Compound & Symmetry & System & measured & Theory & Result \\
\hline
SiS$_2$OF$_6$ & P1 & - & - & r2SCAN+D4 & electron effective mass in the lightest direction 2.73 mₑ; electron DOS mass 8.17 mₑ; energy of the next band above the CBM at the same k-point, relative to the CBM 0.80 eV; smallest vertical gap to the next band up among states near the conduction band edge 0.69 eV; smallest principal effective mass of holes 5.17 mₑ; hole density-of-states effective mass 10.18 mₑ \\
Ru$_2$TiSb & I4/mmm & - & - & DFT-r2SCAN & ΔE$_f$ -0.47 eV/atom \\
orthorhombic CsAgCl$_2$ & - & - & optical gap 4.17 eV (powder, UV-vis spectrum) & DFT-HSE06 & calculated energy gap 3.78 eV \\
LiMgF$_3$ & R$\bar{3}$c & - & - & r2SCAN0 & calculated smallest direct gap 11.24 eV; theoretical density 2.94 g/cm^3; E$_{hull}$ (compound itself excluded from the hull) 34 meV atom⁻¹ \\
MgPd$_2$H & P6$_2$22 & - & - & DFT-r2SCAN & net magnetic moment μ 0.00 μB/atom \\
PtSiS & Pbca & - & - & DFT-r2SCAN & calculated energy gap 1.39 eV \\
Pd$_2$CuZn & I4/mmm & - & - & r2SCAN+rVV10 & net magnetic moment μ 0.00 μB/atom \\
Cs$_3$NiF$_5$ & P4/mmm & - & - & r2SCAN+U & net magnetic moment μ 0.00 μB/atom \\
double perovskite Sr$_2$CoIrO$_6$ & C2/m & - & - & DFT-r2SCAN & ΔE$_f$ -1.96 eV/atom \\
PbO & Pbcm & - & formation enthalpy -1.129 eV/atom (yellow, orthorhombic, 298 K) & DFT-PBE & ΔE$_f$ -1.08 eV/atom \\
Pd$_2$ClF$_3$ & P$\bar{1}$ & - & - & r2SCAN linear response, Monte Carlo & Néel point calculated by the linear-response method 193 K \\
TlPO4 & Cmcm & temperature: 300 & - & Boltzmann equation in PET-MAD, on a structure that the potential relaxed and DFT didn't & relative coherence contribution to the lattice thermal conductivity at room temperature (BTE, machine-learned potential) 8 %; four-phonon scattering rate normalized to the total rate for heat-carrying phonons at room temperature (BTE with MLP force constants) 16 %; cutoff MFP giving half of the total lattice thermal conductivity at room temperature by the BTE with a machine-learned force field 10.5 nm \\
VFeRu$_2$ & Fm$\bar{3}$m & - & - & DFT-PBE & theoretical density 9.57 g/cm^3; cohesion energy 6.05 eV/atom; density of states at the Fermi level 0.79 per eV per atom \\
SnS$_2$ & P4$_2$/mnm & - & SnS2 (P-3m1): cohesive energy 3.49 eV per atom (heats of formation); SnS2 (hexagonal, P-3m1): density 4.5 g/cm³ & DFT-r2SCAN & theoretical density 4.30 g/cm^3; cohesion energy 3.37 eV/atom; density of states at the Fermi level 0.052 per eV per atom \\
SrPdAl$_2$H$_2$ & Cmcm & nonmagnetic calculation & - & DFT-r2SCAN & volume per atom 14.6 A^3/atom \\
CoGeO$_3$ & Fdd2 & - & - & r2SCAN+U & theoretical density 5.67 g/cm^3 \\
LaBe$_2$H$_7$ & P1 & - & - & DFT-r2SCAN & ΔE$_f$ -0.33 eV/atom \\
K$_2$AuP & Cmcm & - & - & r2SCAN+rVV10 & theoretical density 4.67 g/cm^3; E$_{hull}$ (compound itself excluded from the hull) -63 meV atom⁻¹; cohesion energy 2.88 eV/atom \\
Li$_4$Ag$_2$F$_{11}$ & P$\bar{1}$ & - & - & DFT-r2SCAN & volume per atom 11.9 A^3/atom \\
K$_2$Pb(CO$_3$)$_2$ & R$\bar{3}$m & - & - & DFT-r2SCAN & volume per atom 15.1 A^3/atom \\
HgPdS$_2$ & C2/m & - & - & r2SCAN+rVV10 & lowest zone-center optical phonon frequency 61 cm-1; maximum zone-center phonon frequency without the nonanalytic correction 340 cm-1 \\
MgAl2O4 spinel & Fd-3m & - & - & diffusion Monte Carlo on cohesion (with LDA's fixed nodes, against r2SCAN+rVV10) & DMC correction to the cohesive energy -0.17 eV/atom \\
UCo$_2$Sn & Fm$\bar{3}$m & - & - & DFT-r2SCAN & net magnetic moment μ 0.11 μB/atom \\
Ba$_2$PbFeO$_6$ & I4mm & - & - & DFT-r2SCAN & maximum local magnetic moment 3.04 μ_B; saturation magnetisation μ_0M_s 0.00 T; lowest energy among non-FM spin configurations, referenced to FM -24.4 meV per magnetic atom \\